First-principles data

formula; symmetry; system; theory; calculated band gap [eV]; experimental value
ZrSrO₃ (001); Pnma; slab thickness = 5.8 Å; GGA-PBEsol; 3.41; -
CuPt-ordered GaInSb₂; -; -; LDA; 0.00; Ga0.5In0.5Sb (alloy, F-43m): band gap = 0.34 eV
ilmenite-type SnMgO₃; -; -; HSE06; 4.41; SnMgO3 (phase not stated): optical gap = 3.38 eV (film, direct allowed, spray-deposited from 1:1 Mg:Sn solution, annealed at 500 C, Tauc plot)
Bi₃SbO₄Br₄; I4mm; -; LDA; 1.52; -
ZrHfO₄; -; thin (001)-oriented layer, ~8 Å slab cut parallel to {101} of the tetragonal parent structure, with Se occupying the outermost O sites; HSE06@PBE; 2.64; -
HfSSe; P3m1; two-dimensional crystal, 3-layer-thick film; r²SCAN; 0.90; -
AgInTe₂ (100); P4̄2₁m; slab thickness = 7.3 Å; r²SCAN; 1.01; bulk AgInTe2 (I-42d): band gap = 1.0 eV
GeSSe; P3m1; two-dimensional crystal, 1L; HSE06; 0.75; -
Sn₃ZrSi₄S₂O₁₄; Pm; -; HSE06@PBE; 2.66; -
HgSO₄; Pmn2₁; -; r2SCAN+rVV10; 2.01; band gap = 4.13 eV (298 K, UV-Vis-NIR transmittance)
zinc-blende AlAs; F4̄3m; -; PBE+D3; 1.45; band gap = 2.16 eV
SnPb₃; -; thin (0001)-oriented layer, thickness ≈ 11 Å; LDA; 0.00; -
GaSe; C2/m; sheet, 2 layers; rev-vdW-DF2; 1.22; GaSe (trilayer, P-6m2): band gap = 2.3 eV (few layers, film, 3 layers, scanning tunnelling spectroscopy)
CuPt-ordered Ga₂PAs (112̄0); -; slab thickness = 7.8 Å; HSE06@PBE; 1.71; bulk GaP0.5As0.5 (alloy, F-43m): band gap = 2.05 eV
MgBeO₂; P3m1; -; GGA-PBE; 4.48; -
SnGe₂ (001); C2/m; 10.8 Å slab, dangling bonds saturated with H; GGA-PBEsol; 0.50; -
alpha-PbO2-type GeO₂ (100); -; slab thickness = 4.4 Å; HSE06@PBE; 3.78; bulk GeO2 (amorphous): optical gap = 5.6 eV (absorption edge, fused glass)
YNbO4; P2/c; (001) surface, 7.9 Å film; HSE06@PBE; 5.62; bulk YNbO4 (C2/c): optical gap = 4.4 eV (luminescence excitation spectrum)
rutile SnO₂ (001); P4₂/mnm; slab thickness = 8.1 Å; HSE06@PBE; 1.92; SnO2 (P42/mnm): band gap = 3.6 eV (n-type)
LaAg₂Mg; -; thin (110)-oriented layer, approximately 10 Å thick, indexed in the unit cell of the ordered structure; GGA-PBE; 0.00; -
Al₃InAsPSb₂; Pmm2; -; r²SCAN; 0.88; -
AlN (110); F4̄3m; slab thickness = 13.9 Å; HSE06; 3.96; bulk AlN (zincblende, F-43m): band gap = 5.4 eV (298 K)
Ag₂Mg; Fd3̄m; -; LDA; 0.00; -
BiTlCl₄; Cmmm; -; HSEsol; 2.22; -
AgAl3; C2/m; (001) surface, 14.4 Å film; LDA; 0.00; -
CsRbPdBr6; F-43m; -; HSE06; 1.48; -
cubic BaTiO3; Pm-3m; -; GGA-PBEsol; 1.79; band gap = 3.41 eV (thermal gap from high-temperature equilibrium conductivity (above 600 C), conductivity minimum vs PO2)
Zn₃MgO₄ (112̄0); P3m1; slab thickness = 8.2 Å; HSE06@PBE; 3.35; Zn3MgO4 (alloy, P63mc): band gap = 3.83 eV (film, optical absorption)
ScLuP₂; P4/mmm; -; GGA-PBE; 0.00; -
TiGe₂O₆ (001); C2; slab thickness = 5.8 Å; HSEsol; 4.14; -
1T-SnSe₂; -; two-dimensional crystal, 1L; HSEsol; 1.38; bulk SnSe2 (1T layered hexagonal (trigonal), P-3m1): band gap = 1.0 eV (optical absorption)
SnGeSi₁₄; Cm; -; HSE06@PBE; 0.84; -